First-principles data

Compound, Symmetry, System, Method, Remark, Result, expt.
InSb3Se2Te4, R3m, -, rVV10, doubtful: the gap is so narrow that the bands may be crossed or inverted, theoretical smallest direct gap 0.110 eV, -
TaFeTe3, P21/m, -, rVV10, -, average DOS within approximately ±0.4 eV of the Fermi level 0.598 states/eV per atom; spin polarization P close to the Fermi level -5.77 %; largest on-site spin moment 2.144 Bohr magnetons, -
AlIrMoW, F-43m, -, LDA, -, formation energy -0.26 eV atom⁻¹, -
AlWTaTi, Imm2, -, SevenNet-0 (machine-learned potential), -, volume 16.5 Å³ per atom, -
Ca4SSe3, Cmmm, ε_biax = -1.2% in the (001) plane, r²SCAN, -, lowest zone-centre optic mode frequency (negative when imaginary) 90.94 cm⁻¹; mean clamped-ion dielectric constant 5.001; directionally averaged long-wavelength refractive index 2.236, -
BeLiAgGeS4, I-4, -, HSE06, -, lowest zone-centre optic mode frequency (negative when imaginary) 71.37 cm⁻¹, -
VMo2AlN4, P3m1, -, PET-OMAD-S (machine-learned potential), -, formation energy -0.76 eV atom⁻¹, -
MgHe2TiF6, Fm-3m, -, r2SCAN+D3(BJ), -, volume 11.4 Å³ per atom, -
NbB2, R-3m, -, RPA@r2SCAN, -, formation energy -0.27 eV atom⁻¹, "NbB2 (P6/mmm): formation enthalpy -255.9 kJ/mol (298 K, fluorine bomb calorimetry)"
CdCa2H6, Fm-3m, -, TM, -, me* 0.56 m_0, -
ZrHfS3Se, Cm, -, r2SCAN+D3(BJ), -, volume 23.3 Å³ per atom, -
NbTiSi4, Amm2, -, PBEsol, -, formation energy -0.59 eV atom⁻¹, -
Al4ScLuS8, C2/m, -, TM, -, theoretical band-gap energy 0.00 eV, -
Ba2AsTaO6, Fm-3m, -, WC, -, me* 0.64 m_0, -
Lu2CS, P63/mmc, at the lattice parameters of Sc2CS, PBEsol, -, basal-plane resistivity due to electron-phonon scattering at 300 K 22.32 micro-ohm cm; e-ph resistivity at 300 K (I ∥ c) 41.74 micro-ohm cm; electron-phonon coupling constant λ 0.149; electronic mean free path ℓ at 300 K 18.89 nm, -
NaO (disodium peroxide), P-6m2, -, CAM-B3LYP, -, theoretical band-gap energy 6.82 eV, -
Ga8N5P3, P3m1, -, PET-OMat-S (machine-learned potential), without LO-TO splitting, highest phonon wavenumber at q = 0 (without LO–TO splitting) 630 cm⁻¹, -
palmierite-type Nb2Ba3O8, R-3m, "under biaxial strain of -3% in the (10-10) plane, other dimensions fixed", r²SCAN, -, total energy per atom referenced to zero strain 21.92 meV/atom; average in-plane stress (tensile positive) -7.265 GPa, -
Hg3AuPt2, P4/mmm, pressurized to 3 GPa, r²SCAN, -, volume 17.9 Å³ per atom, -
AgCdCl3, C2/m, -, PBEsol, doubtful, direction-averaged hole mass mh (harmonic mean) 1.935 m_0, -
GaCuPdBa, R3m, -, LDA, -, average DOS within approximately ±0.2 eV of the Fermi level 0.641 states/eV per atom; mean Fermi speed 5.026 10⁵ m/s, -
Cd2Pb2S3Te, R3m, -, PBEsol, -, direction-averaged hole mass mh (harmonic mean) 0.861 m_0, -
NbSrNO2, I4cm, -, PBEsol+DMFT, -, largest local d moment surviving at long times in the paramagnet 0.022 Bohr magnetons; largest instantaneous d-electron local moment 1.454 Bohr magnetons, -
Zn3CdSe3Te, Pmm2, +1.2% strain applied along the [010] axis, HSE06, -, unit cell dimension a 4.183 Å; b 4.234 Å; lattice parameter c 11.79 Å; volumetric mass density 5.351 g/cc; avg. NN distance rNN 2.535 Å; minimum first-shell distance around Cd 2.645 Å, -
Ni4LaSi, Cmmm, -, PBEsol, -, average DOS within approximately ±0.4 eV of the Fermi level 0.611 states/eV per atom, -
luzonite-type Ga3InN4, -, -1% strain applied along the [110] axis, GFN1-xTB (tight binding), -, volume 13.7 Å³ per atom, -
In2Al2PAs3, R3m, -, LDA, -, formation energy -0.32 eV atom⁻¹, -
AuAgCl6, R-3, -1% biaxial strain in the (0001) plane, r²SCAN, -, volume 24.0 Å³ per atom, -
MnGe4, Im-3m, -, MACE-MPA-0 (machine-learned potential), -, formation energy 0.16 eV atom⁻¹, -
Na2CdGeSe3S, Cm, -, vdW-DF3-opt1, -, formation energy -0.74 eV atom⁻¹, -
Pd4HfMg3, P4/mmm, -, HSE06, -, theoretical band-gap energy 0.00 eV, -
Mn3Sr2As2O2, I-4m2, at the lattice parameters of Ba2Mn3As2O2, vdW-DF, -, magnetization M 0.51 Bohr magnetons per atom, -